First-principles data

monoclinic Lu2O3, P at the O position (P_O) (site 2 of 5), 1-in-18 replacement
functional: PBE0
theoretical max. energy gap near EF: 2.620 eV
theoretical gap between the highest occupied and lowest unoccupied levels: 2.620 eV
net μ_spin per cell: 1 μ_B
max. atomic spin moment ms: 0.366 μ_B
observed: undoped Lu2O3 (cubic, Ia-3): band gap = 5.8 eV

GdSI, sheet
functional: HISS
theoretical max. energy gap near EF: 3.885 eV
theoretical gap between the highest occupied and lowest unoccupied levels: 3.885 eV
max. atomic spin moment ms: 7.010 μ_B

CSScY (space group P63mc, hexagonal)
functional: HISS
theoretical max. energy gap near EF: 0.958 eV
theoretical gap between the highest occupied and lowest unoccupied levels: 0.958 eV

C3Sc4 (space group I-43d, cubic), Ag at the Sc position (Ag_Sc), 1-in-16 replacement
functional: HSE06
theoretical max. energy gap near EF: 0.987 eV
theoretical gap between the highest occupied and lowest unoccupied levels: 0.000 eV

KO3Ta (space group R-3, rhombohedral)
functional: HSE06
theoretical max. energy gap near EF: 6.223 eV
theoretical gap between the highest occupied and lowest unoccupied levels: 6.223 eV
observed: KO3Ta (Pm-3m): band gap = 3.6 eV (powder, diffuse reflectance absorption spectroscopy)

YCuSnS3 (space group Ama2), Co substituting for Cu, 1 in 6
functional: r2SCAN
theoretical max. energy gap near EF: 0.780 eV
theoretical gap between the highest occupied and lowest unoccupied levels: 0.780 eV

Sc4InAlN6 (space group P3m1)
functional: DD-RSH-CAM
theoretical max. energy gap near EF: 1.940 eV
theoretical gap between the highest occupied and lowest unoccupied levels: 1.940 eV

I3NbSe (space group C2/c, monoclinic), As at the Se position (As_Se), 1-in-8 replacement
functional: HSE06+D3
theoretical max. energy gap near EF: 1.058 eV
theoretical gap between the highest occupied and lowest unoccupied levels: 1.058 eV
net μ_spin per cell: 1 μ_B
max. atomic spin moment ms: 0.390 μ_B

β-Ga2O3, Se at the Ga position (Se_Ga) (6-fold site), 1-in-16 replacement
functional: PBEsol
theoretical max. energy gap near EF: 2.099 eV
theoretical gap between the highest occupied and lowest unoccupied levels: 0.000 eV
observed: undoped Ga2O3 (beta, monoclinic, C2/m): band gap = 4.6 eV (powder, 300 K, diffuse reflectance)

rocksalt CdS, vanadium at the Cd position, x_V = 6.25%
functional: revPBE0
remark: doubtful
theoretical max. energy gap near EF: 1.579 eV
observed: undoped CdS (P63mc): band gap = 2.4 eV (295 K)

Ba2Bi2Zn (space group Cmc21, orthorhombic), Se at the Bi position (Se_Bi) (8-fold site), 1-in-12 replacement
functional: HSE06
theoretical max. energy gap near EF: 0.312 eV
theoretical gap between the highest occupied and lowest unoccupied levels: 0.000 eV

Al5As5In2P2 (space group R3m, rhombohedral), Si at the As position (Si_As) (site 1 of 5), 1-in-20 replacement
functional: r2SCAN
theoretical max. energy gap near EF: 1.332 eV
theoretical gap between the highest occupied and lowest unoccupied levels: 0.000 eV

beta-P2Zn, Hg at the Zn position (Hg_Zn) (site 2 of 2), 1-in-16 replacement
functional: HSE06
remark: doubtful: the cell isn't fully relaxed
theoretical max. energy gap near EF: 1.421 eV
theoretical gap between the highest occupied and lowest unoccupied levels: 1.421 eV
observed: undoped P2Zn (beta, monoclinic, P21/c): band gap = 1.6 eV (exciton optical spectroscopy)

Na2O6TeTi (space group R-3, rhombohedral)
functional: r2SCAN
theoretical max. energy gap near EF: 2.530 eV
theoretical gap between the highest occupied and lowest unoccupied levels: 2.530 eV

In2Al3N5 (space group I-4m2)
functional: HSE06
theoretical max. energy gap near EF: 2.625 eV
theoretical gap between the highest occupied and lowest unoccupied levels: 2.625 eV

ordered AlP0.25Sb0.75 (space group R3m, rhombohedral)
functional: DD-r2SCANH+SOC
theoretical max. energy gap near EF: 0.955 eV
theoretical gap between the highest occupied and lowest unoccupied levels: 0.955 eV

ordered Cd0.25Zn0.75Se (space group Pmm2, orthorhombic), Li at the Zn position (Li_Zn) (site 2 of 2), 1-in-12 replacement
functional: HSE06
theoretical max. energy gap near EF: 2.168 eV
theoretical gap between the highest occupied and lowest unoccupied levels: 0.000 eV
observed: Cd0.25Zn0.75Se (alloy, F-43m): band gap = 2.46 eV (film, 15 K, photoluminescence)

KP3Zn4 (space group R-3m, rhombohedral), As at the P position (As_P) (6-fold site), 1-in-12 replacement
functional: r2SCAN+D3(BJ)-ATM
theoretical max. energy gap near EF: 0.672 eV
theoretical gap between the highest occupied and lowest unoccupied levels: 0.672 eV

Ge4SSe7Sn4 (space group Pm, monoclinic)
functional: LDA
theoretical max. energy gap near EF: 0.600 eV
theoretical gap between the highest occupied and lowest unoccupied levels: 0.600 eV

Mg2HfTiN4 (space group P2/m)
functional: HSE06
theoretical max. energy gap near EF: 1.586 eV
theoretical gap between the highest occupied and lowest unoccupied levels: 1.586 eV

Cs2InCl5 (space group I4mm), Cd substituting for In, 1 in 4
functional: PBEsol
theoretical max. energy gap near EF: 3.235 eV
theoretical gap between the highest occupied and lowest unoccupied levels: 0.037 eV

NaCaIrH6 (space group F-43m), neutral H interstitial, 72-atom cell
functional: r2SCANh
theoretical max. energy gap near EF: 4.188 eV
theoretical gap between the highest occupied and lowest unoccupied levels: 0.000 eV

Ba3O5Si (space group P-43m, cubic), Al at the Si position (Al_Si), 1-in-4 replacement
functional: r2SCAN
theoretical max. energy gap near EF: 3.880 eV
theoretical gap between the highest occupied and lowest unoccupied levels: 0.000 eV

ordered Cd0.8Zn0.2S (space group I-4, tetragonal)
functional: HSE06
theoretical max. energy gap near EF: 2.296 eV
theoretical gap between the highest occupied and lowest unoccupied levels: 2.296 eV

AlGaN3Sc (space group Cmc21, orthorhombic), neutral Sc vacancy (V_Sc), 24 atoms per supercell
functional: LDA
remark: doubtful: the moment doesn't fit the electron count, so bands are partly filled on this k-mesh
theoretical max. energy gap near EF: 2.489 eV
theoretical gap between the highest occupied and lowest unoccupied levels: 0.000 eV

In15FeP16 (space group I-43m)
functional: HSE06
theoretical max. energy gap near EF: 1.266 eV
theoretical gap between the highest occupied and lowest unoccupied levels: 1.266 eV
max. atomic spin moment ms: 3.841 μ_B

ordered Sn0.5Ge0.125Si0.375 (space group Amm2, orthorhombic), neutral Ge-on-Si antisite defect (Ge_Si) (next to 2 Si and 2 Sn), 32 atoms per supercell
functional: HSE06
theoretical max. energy gap near EF: 0.523 eV
theoretical gap between the highest occupied and lowest unoccupied levels: 0.523 eV

thortveitite-type Sc2Ge2O7 (space group C2/m), Be substituting for Ge, 1 in 6
functional: r2SCAN
theoretical max. energy gap near EF: 3.643 eV
theoretical gap between the highest occupied and lowest unoccupied levels: 0.933 eV

Br2Cl2MgRb2 (space group I4/mmm, tetragonal)
functional: HSE06
theoretical max. energy gap near EF: 5.608 eV
theoretical gap between the highest occupied and lowest unoccupied levels: 5.608 eV

Bi2CaO6Zr (space group R3, rhombohedral), neutral Bi vacancy (V_Bi) (site 1 of 2), 30 atoms per supercell
functional: r2SCAN
remark: doubtful
theoretical max. energy gap near EF: 1.749 eV

K3CuC4N4 (space group R3c), neutral N vacancy (site 1 of 2), 24-atom cell
functional: HSE06
theoretical max. energy gap near EF: 2.781 eV
theoretical gap between the highest occupied and lowest unoccupied levels: 2.781 eV
net μ_spin per cell: 3 μ_B
max. atomic spin moment ms: 1.704 μ_B

F6GaRb3 (space group P-1, triclinic), Cd at the Ga position (Cd_Ga), 1-in-4 replacement
functional: DD-r2SCANH
theoretical max. energy gap near EF: 6.619 eV
theoretical gap between the highest occupied and lowest unoccupied levels: 3.490 eV
net μ_spin per cell: 1 μ_B
max. atomic spin moment ms: 0.258 μ_B